Computed values

When rhombohedral Cu3VSeS3 in R3m, rhombohedral (+1.5% biaxial strain in the (0001) plane) is calculated with SevenNet-l3i5 (machine-learned potential), the volume per atom is 20.7 Å3/atom.

When tetragonal Fe2Co3Ni3 in P-4m2, tetragonal (+1.5% biaxial strain in the (001) plane) is calculated with MACE-MPA-0 (machine-learned potential), the volume per atom is 11.4 Å3/atom.

We ran r2SCAN meta-GGA on orthorhombic NaLiTa2S6 in Cmmm, orthorhombic and found that its volume per atom is 20.3 Å3/atom.

When CaF2 in Fm-3m is calculated with DFT (PBEsol), the volume per atom is 13.3 Å3/atom. In the lab, it shows a volume of 13.58 Å³/atom (diffraction).

We ran r2SCAN meta-GGA on triclinic Ba4Se3S5 in P1, triclinic and found that its volume per atom is 31.3 Å3/atom.

We ran MACE-MPA-0 (machine-learned potential) on rhombohedral SbAs in R3m, rhombohedral (remark: doubtful: it relaxed to a cell whose proportions differ from the given one's by over 8%) and found that its volume per atom is 27.3 Å3/atom. Measurements on SbAs (R-3m) find a volume of 25.35 Å³/atom (diffraction).

When hexagonal Gd3Ag2As3 in P6_3/mmc, hexagonal is calculated with PBE+U, the volume per atom is 23.2 Å3/atom.

We ran DFT (PBEsol) on CaCo2Si4O12 in C2 and found that its volume per atom is 11.2 Å3/atom.

We ran DFT (PBEsol) on Cu2CdSiSe4 in I-4 and found that its volume per atom is 22.1 Å3/atom.

When monoclinic Cd3ZnSe4 in P2_1, monoclinic is calculated with DFT (PBEsol), the volume per atom is 26.6 Å3/atom.

When orthorhombic YbScSi2 in Amm2, orthorhombic (+0.75% biaxial strain in the (100) plane) is calculated with DFT (PBE), the volume per atom is 20.7 Å3/atom.

We ran DFT (PBE) on trigonal RuCoNiSi6 in P3m1, trigonal and found that its volume per atom is 13.8 Å3/atom.

When orthorhombic Rh5Ga2As in Pbam, orthorhombic is calculated with DFT (PBEsol), the volume per atom is 13.7 Å3/atom.

When monoclinic AlTaO4 in C2/m, monoclinic (-1.5% uniaxial strain along [010]) is calculated with PET-MAD-S 1.6 (machine-learned potential), the volume per atom is 11.7 Å3/atom. In the lab, unstrained AlTaO4 (C2/m) shows a volume of 11.73 Å³/atom (diffraction).

When tetragonal V3PdCu3In in P4mm, tetragonal is calculated with revPBE, the volume per atom is 14.6 Å3/atom.

When tetragonal PtPbSeTe in P4/mmm, tetragonal is calculated with DFT (PBEsol), the volume per atom is 23.9 Å3/atom.

When Ga5AlSb6 in P3m1 (at 3 GPa) is calculated with DFT (PBE), the volume per atom is 28.3 Å3/atom.

We ran optB88-vdW on orthorhombic CoSBr in Pmmn, orthorhombic and found that its volume per atom is 20.1 Å3/atom.

We ran r2SCAN meta-GGA on tetragonal SnGe in I-4m2, tetragonal (+2.4% biaxial strain in the (001) plane) and found that its volume per atom is 29.6 Å3/atom.

We ran PET-OMAD-S (machine-learned potential) on tetragonal ZrTiO4 in P-4m2, tetragonal (at 2 GPa) and found that its volume per atom is 10.3 Å3/atom.

We ran PW91 on cubic Ag3Sb in Pm-3m, cubic (at 5 GPa) and found that its volume per atom is 19.0 Å3/atom. Experiment gives Ag3Sb (Pmm2) at ambient pressure a volume of 18.93 Å³/atom (diffraction).

When tetragonal CsRbPb2Br6 in P4/mmm, tetragonal is calculated with DFT (PBE), the volume per atom is 43.1 Å3/atom.

When Li2ZrMoO4 in P-6m2 is calculated with DFT (PBE), the volume per atom is 10.3 Å3/atom.

When GdB6 in Pm-3m is calculated with MACE-MPA-0 (machine-learned potential), the volume per atom is 10.0 Å3/atom. Measurements on it find a volume of 9.93 Å³/atom (diffraction).

We ran DFT (PBE) on orthorhombic GeSc2Se2Te2 in Imm2, orthorhombic (at 2 GPa) and found that its volume per atom is 25.7 Å3/atom.

When spinel CdAl2Se4 is calculated with DFT-LDA, the volume per atom is 22.3 Å3/atom. Measurements on CdAl2Se4 (I-4) find a volume of 25.20 Å³/atom (diffraction).

We ran PET-OMAD-S (machine-learned potential) on rhombohedral Sc3In3GaN7 in R3m, rhombohedral and found that its volume per atom is 11.5 Å3/atom.

We ran DFT (PBE) on TiBiFe2O6 in R3 and found that its volume per atom is 11.8 Å3/atom.

We ran DFT-LDA on tetragonal BaNi2GaSi in I4mm, tetragonal and found that its volume per atom is 18.2 Å3/atom.

We ran MACE-MPA-0 (machine-learned potential) on stannite-type Cu2CoSiS4 (at 10 GPa) and found that its volume per atom is 16.0 Å3/atom. In the lab, Cu2CoSiS4 (I-42m) at ambient pressure shows a volume of 17.87 Å³/atom (diffraction).

We ran DFT (PBEsol) on tetragonal Pb2MnFeO6 in P4/mmm, tetragonal and found that its volume per atom is 11.2 Å3/atom.

We ran PW91 on monoclinic Nb2Mo4IrPt in Pm, monoclinic (+0.8% uniaxial strain along [010]) and found that its volume per atom is 16.3 Å3/atom.